First-principles data

| Formula | Symmetry | System | observed | Method | Remark | Result |
|---|---|---|---|---|---|---|
| PtPdSe4 | P2/m | neutral H interstitial, 24-atom cell, from the pure elements | - | rVV10 | - | E_f 0.73 eV |
| HfCo2 intermetallic | Fd-3m | - | a = 6.898 Å (diffraction) | DFT (PBEsol) | - | length of lattice vector a 6.770 angstrom |
| ordered MoSi0.5Ge0.5 | P2_1 | - | - | r2SCAN meta-GGA | - | volume per atom 14.9 Å³ per atom |
| PbGeSSe | Pmn21 | (100) surface, 4.0 Å film | - | DFT (PBEsol) | - | E_vac − E_CBM 3.66 eV |
| ordered Al1.5In0.5O3 | Pc | - | - | DFT (PBEsol) | doubtful: it includes the strain energy of another functional's geometry | E_mix (ref. In2O3 and Al2O3, both Pbcn) 25.88 meV per atom |
| GeSb2Se2Te2 | R3m | sheet, 1 layer | - | HSE06 hybrid DFT | doubtful | ionization potential 6.13 eV |
| magnesium beryllium arsenide (MgBe2As2) | P-3m1 | (11-20) face, 3.8 Å thin film | - | r2SCAN meta-GGA | - | calculated electronic band gap 2.24 eV |
| PdTa2S5Se | Cm | sheet, 1 layer | - | PBE+D3(BJ) | doubtful | work function 5.42 eV |
| PtAu3 intermetallic | C2/m | - | - | DFT (PBEsol) | - | formation energy per atom 0.03 eV per atom |
| fcc cobalt | - | - | Co (cubic close-packed (fcc), nanocrystalline, Fm-3m): ordered moment 1.8 μB (film, 21.6 nm, for Co, 300 K, SQUID magnetometry) | DFT-LDA | - | density of states N(E) averaged over approximately E_F ± 0.4 eV 1.292 states/eV per atom; spin polarisation in the vicinity of the Fermi level -42.66 %; maximum site-projected spin moment 1.582 μ_B |
| InAlPAs | R3m | (11-20) surface, 4.1 Å film | - | HSE06@PBE | - | calculated min. direct gap 2.721 eV |
| Nb2TaCN2(010) slab | Immm | 8.8 Å thin film | - | r2SCAN meta-GGA | doubtful: it includes the strain energy of another functional's geometry | γ_surf 1.18 J/m^2 |